DFT results

compound  symmetry  case  theory  remark  result  experimental value
InI  Cmcm  (001) surface, 11.7 Å film  HSE06@PBE  -  EA 3.34 eV  -
Bi5Pt4P3  R3  -  PBEsol  -  formation energy from the elements -0.29 eV per atom  -
monoclinic HfO2  P21/c  (010) surface, 10.4 Å film  PBE  -  EA 1.97 eV  HfO2 (phase not stated): electron affinity 2.7 eV
ZrRu  -  slab model of the (110) surface, thickness ≈ 11 Å, Co substituted for the outermost Ru  PBEsol  -  work function Φ 3.96 eV  -
Si2CGe  Pmn2_1  (1 1 0) surface plane, thickness t = 9.2 Å  PBE  doubtful: it includes the strain energy of another functional's geometry  surface energy per unit area 1.26 J/m²  -
TiZrMgO5  Amm2  N(O) center (next to 2 Mg and 2 Ti), 5% N substitution  LAK  -  total spin moment ms of the cell 1 μ_B; maximum site-projected spin moment 0.567 μ_B  -
Zn5S4Se  Cm  Au substituting for Zn (site 4 of 5), 1 in 15  PBEsol  -  a-axis length 12.76 Å; unit-cell parameter b 3.824 Å; length of lattice vector c 9.394 Å; doped-site bond distance d_avg, averaged over the 4 nearest neighbours 2.438 Å; volumetric strain based on volume per atom 0.562 %  -
2H delafossite silver aluminium oxide  -  H(i)^0 center, 32-atom supercell  PW91  doubtful  total spin moment ms of the cell 0.120 μ_B; maximum site-projected spin moment 0.020 μ_B  -
WZrK2O6  P4/mmm  N(O) center (next to 2 W), 8.33% N substitution  PBEsol  doubtful  electronic DOS in a window of about ±0.4 eV centered on the Fermi energy 0.229 states/eV per atom  -
Ti2ZrN3  Immm  (0 1 0) surface plane, thickness t = 8.8 Å  PBE  -  ⟨dNN⟩ 2.095 Å; slab thickness d between the centres of the outermost atoms 6.643 Å; minimum distance between any two atoms 2.021 Å  -
ordered In1.5Al0.5O3  R3  Li(i)^0 center, 40-atom cell, μi = μi(pure element)  r2SCAN  doubtful: it includes the strain energy of another functional's geometry  E_f 0.21 eV  -
magnesium orthogermanate  Fd-3m  V(Ge)^0 center, 28-atom supercell  MS2  doubtful: the cell, or its vacuum, may be too small for this result  maximum site-projected spin moment 0.761 μ_B  -
ordered Ge0.3Si0.7  C2  In(Ge) center (site 1 of 2), substituted fraction x = 1/9  PBE  -  a-axis length 12.48 Å; unit-cell parameter b 5.553 Å; length of lattice vector c 8.827 Å; doped-site bond distance d_avg, averaged over the 4 nearest neighbours 2.562 Å; volumetric strain based on volume per atom 1.618 %  -
hexagonal close-packed platinum  -  (10-10) surface plane, thickness t = 4.8 Å  PBE  -  work function Φ 5.56 eV  Pt (Fm-3m): work function 5.65 eV (photoelectric effect and contact potential difference)
ordered Hf0.5Ti0.5O2  Pmma  (1 0 0) surface plane, thickness t = 7.8 Å  PET-OMAD-S (machine-learned potential)  -  surface energy per unit area 0.86 J/m²  -
m-lithium zirconium oxide  -  (0 1 0) surface plane, thickness t = 9.1 Å  BLYP  -  computed band-gap energy 3.02 eV  bulk Li2ZrO3 (C2/c): smallest direct gap 5.5 eV (powder, UV-vis diffuse reflectance)
CdZn4S5  R3m  (11-20) surface, 5.8 Å film  PBEsol  -  computed Eg (direct) 2.407 eV  CdZn4S5 (alloy, F-43m): band gap 3.25 eV (film, 190 nm, optical absorption)
PdNa2C2  P-3m1  Ag(Pd) center, substituted fraction x = 1/6  PBEsol  -  a-axis length 4.458 Å; length of lattice vector c 5.224 Å; doped-site bond distance d_avg, averaged over the 2 nearest neighbours 1.997 Å; volumetric strain based on volume per atom 0.217 %  -
ZnMgSSe  R3m  (11-20) surface plane, thickness t = 4.0 Å  HSE06@PBE  -  computed Eg (direct) 4.035 eV  -
In3GaO6  R3  -  PBE  -  electron effective mass 0.15 mₑ  -
AlGaAsSb  Pmm2  -3% biaxial strain in the (001) plane, {001} in the parent tetragonal cell  PBE  -  a-axis length 4.103 Å; unit-cell parameter b 4.110 Å; length of lattice vector c 6.144 Å  -
beta-AlGaO3  C2/m  N(O) center (next to 3 Al and 1 Ga), 8.33% N substitution  HSE06@PBE  -  computed largest eigenvalue gap in the neighborhood of the Fermi level 2.141 eV; computed E_LUMO − E_HOMO 1.764 eV; total spin moment ms of the cell 1 μ_B; maximum site-projected spin moment 0.241 μ_B  AlGaO3 (alloy, R-3c): band gap 6.45 eV (film, XPS energy-loss onset)
ordered Sn0.5Ge0.5O2  Cmmm  (0 1 0) surface plane, thickness t = 9.8 Å  PBEsol  -  EA 6.26 eV  -
ordered Na0.75Li0.25I  R-3m  (10-10) surface plane, thickness t = 6.5 Å  r2SCAN  doubtful: it includes the strain energy of another functional's geometry  surface energy per unit area 0.26 J/m²  -